crystal, space group, case, functional, remark, result, experimental value
Mg2CoCu3, "R-3m, #166", -, HISS, -, bulk modulus 102 GPa, -
SrZn2P4, "I4/mmm, #139", -, mBEEF, -, N(E) within ~0.2 eV of E_F 0.261 states/eV per atom, -
RhNi2Al3, P4/mmm, -, PET-OMat-S (machine-learned potential), without LO-TO splitting, maximum zone-center phonon frequency (no LO-TO splitting) 359 cm^-1, -
ordered PdAl1.75In0.25, "P-43m, #215", -, r2SCAN, -, density 5.691 g/cm3; mean nearest-neighbour (NN) spacing 2.557 angstrom; lattice parameter along the a axis 5.970 angstrom; mean nearest-neighbour (NN) distance of aluminum for a coordination number of 4 2.574 angstrom; mean nearest-neighbour (NN) distance of indium for a coordination number of 4 2.673 angstrom, -
SrAg5, "F-43m, #216", at 0.5 GPa, OFR2, -, mean atomic volume 20.1 Å³ per atom, SrAg5 (P6/mmm) at ambient pressure: volume = 21.29 Å³/atom (diffraction)
La4Se3OAt4, "Cm, #8", -, rVV10, -, lowest optical-branch frequency at the BZ center (negative for an imaginary mode) -83.62 cm^-1, -
Ni2AgCuIn2, "P3m1, #156", -3% biaxial strain in the (11-20) plane, HSEsol, -, mean atomic volume 14.2 Å³ per atom, -
Mg2CuI6, C2/m, -, r2SCAN+rVV10, -, formation energy per atom -1.09 eV/atom, -
ordered Ba0.5Ca0.5BiO2I, "Amm2, #38", -, r2SCAN, -, mean atomic volume 23.6 Å³ per atom, -
ordered In0.4Ga0.2Al0.4Sb, "R3m, #160", at 1 GPa, HSE06, -, calculated E_g^dir 0.613 eV, -
Li2AgSbS4, I-42m, -, RPA@r2SCAN, -, formation energy per atom -0.80 eV/atom, -
PtAg3, "Pm-3m, #221", +2% biaxial strain in the (111) plane, EAM (force field), -, strain energy per atom 8.356 meV/atom; mean biaxial stress (tension positive) 3.902 GPa, -
GeSi4C4Sn, I-4, -, PET-OMAD-S (machine-learned potential), -, mean atomic volume 13.1 Å³ per atom, -
In2BNP2, "Cm, #8", -2.25% uniaxial strain along [001], HSE06, -, mean atomic volume 16.8 Å³ per atom, -
cubic MnZrF6, Fm-3m, +1% biaxial strain in the (001) plane, r2SCAN+rVV10, -, maximum atom-resolved spin moment 4.426 μB; strain energy per atom 2.097 meV/atom; mean biaxial stress (tension positive) 1.875 GPa, -
CaPtGe, "Imm2, #44", at 3 GPa, HSEsol, -, N(E) within ~0.2 eV of E_F 0.293 states/eV per atom, -